SnPbS2 (R-3m), neutral S_i, 28-atom simulation cell; r²SCAN; theoretical widest gap near the Fermi level 0.277 eV; theoretical gap between filled and empty levels 0.277 eV [measured: undoped SnPbS2 (Pnma): optical gap 1.05 eV]
AlB3N2P2 (Cm); PBE+D3(BJ); theoretical widest gap near the Fermi level 1.596 eV; theoretical gap between filled and empty levels 1.596 eV
PbGeSTe (R3m), As_Te, doped with 25% arsenic; mBJ; theoretical widest gap near the Fermi level 0.636 eV; theoretical gap between filled and empty levels 0.000 eV
MgSiO3 (Imm2), Al_Si (site 1 of 2), doped with 16.7% aluminum; LDA; theoretical widest gap near the Fermi level 4.644 eV; theoretical gap between filled and empty levels 0.000 eV [measured: undoped MgSiO3 (enstatite, Pbca): band gap 8.8 eV (300 K, normal-incidence specular reflectance)]
α-quartz GeO2 (P3221); r2SCAN+D3(BJ); theoretical widest gap near the Fermi level 4.247 eV; theoretical gap between filled and empty levels 4.247 eV [measured: band gap 6.6 eV (hexagonal, quartz type)]
SnSi2O6 (C2); B3LYP; theoretical widest gap near the Fermi level 5.466 eV; theoretical gap between filled and empty levels 5.466 eV
SnMgN2 (R3m), neutral V_Sn, 64-atom simulation cell; HSE06; theoretical widest gap near the Fermi level 0.357 eV; theoretical gap between filled and empty levels 0.347 eV; net spin moment of the cell 2 μB; largest spin moment on one atom 1.059 μB [measured: undoped SnMgN2 (alloy, Fm-3m): band gap 2.3 eV]
ZnMg3O4 (R-3m), N_O (next to 3 Mg and 3 Zn), 1 in every 16 substituted; PBEsol; theoretical widest gap near the Fermi level 2.558 eV; theoretical gap between filled and empty levels 0.000 eV
Al5GaN6 (Cm), neutral V_Al (site 5 of 5), 36-atom simulation cell; HSE06@PBE; theoretical widest gap near the Fermi level 3.033 eV; theoretical gap between filled and empty levels 0.829 eV; net spin moment of the cell 3 μB; largest spin moment on one atom 0.219 μB
InTe, Sb substituting for Te in a sheet, 1 in 18; HSE06; theoretical widest gap near the Fermi level 1.180 eV; theoretical gap between filled and empty levels 0.612 eV; net spin moment of the cell 1 μB; largest spin moment on one atom 0.256 μB
FeRbTe2 (C2/c), neutral V_Te, 32-atom simulation cell; PBE0; theoretical widest gap near the Fermi level 2.498 eV; theoretical gap between filled and empty levels 2.498 eV; net spin moment of the cell 0.000 μB; largest spin moment on one atom 3.559 μB
Ga2TeSe (P3m1); PBE+D3(BJ); theoretical widest gap near the Fermi level 0.303 eV; theoretical gap between filled and empty levels 0.303 eV [measured: GaTe0.5Se0.5 (alloy, monoclinic, C2/m): band gap 1.8 eV (nanostructure, photoluminescence)]
Hf3TiO8 (P-43m), neutral O vacancy (3-fold site), 24-atom cell; PBE; theoretical widest gap near the Fermi level 2.598 eV; theoretical gap between filled and empty levels 0.261 eV
MoWSSe3 (P3m1), neutral W_Se (site 2 of 3), 24-atom simulation cell; HSE06 (remark: doubtful); theoretical widest gap near the Fermi level 0.322 eV
AlGa4InN6 (P3m1); HSE06@PBE; theoretical widest gap near the Fermi level 1.856 eV; theoretical gap between filled and empty levels 1.856 eV
WCu2P2Cl2, Ta_W in a sheet, 1 in every 4 substituted; PBEsol; theoretical widest gap near the Fermi level 0.520 eV; theoretical gap between filled and empty levels 0.178 eV